crystal	space group	case	functional	remark	result	experimental value
Ba3ZrTi2O9	Pmm2	at 4 GPa	PBE	-	CBM effective mass 0.74 m₀	-
GaIn3Sc3N7	R3m	(0001) biaxial strain, ε = +1.5%	SCAN	-	CBM effective mass 0.34 m₀	-
NaAgS	I4/mmm	-	HSE06@PBE	-	computed VBM–CBM gap 2.9 eV	-
Pd4PtFe3	P4/mmm	-	MACE-MPA-0 (machine-learned potential)	-	Hill-averaged shear modulus G_H 74.27 GPa; Hill-averaged Young's modulus 196.0 GPa; elastic modulus C11 297.4 GPa; elastic modulus C12 94.17 GPa; elastic modulus C13 149.8 GPa; elastic modulus C33 248.3 GPa	-
ilmenite SnCdO3	-	-	PBEsol	-	cell volume per atom 13 Å3/atom	-
AlRuZrMg	F-43m	-	PBEsol	-	ΔH_f -0.3 eV per atom	-
RhGe	P63/mmc	-	PBE	-	computed VBM–CBM gap 0.0 eV	RhGe (P213): band gap = 0 eV (metallic, no gap)
CuLi2Sb	F-43m	-	PBEsol0	-	computed VBM–CBM gap 1.4 eV	-
Sc2InN3	P-3m1	cell parameters taken from YSc2N3	PBE	-	⟨d_NN⟩ 2.305 Å; mean distance between the indium site and the 6 closest atoms 2.371 Å	-
InGa3Se2S2	P3m1	-	PBE+D3(BJ)	-	cell volume per atom 24 Å3/atom	-
TiHfO4	P21	(001) biaxial strain, ε = -0.75%	PET-OMat-S+D3(BJ) (machine-learned potential)	-	energy difference ΔE with respect to the unstrained lattice 1.586 meV per atom; average in-plane normal stress (+ tensile, − compressive) -3.192 GPa	-
Pb3SnRu2O9	P4/mmm	-	PBEsol	doubtful: the average over energy may be far from the value at the Fermi level itself, and can even change the other way	DOS within ~0.4 eV of E_F 0.386 states/eV per atom; spin polarisation near the Fermi level -15.32 %	-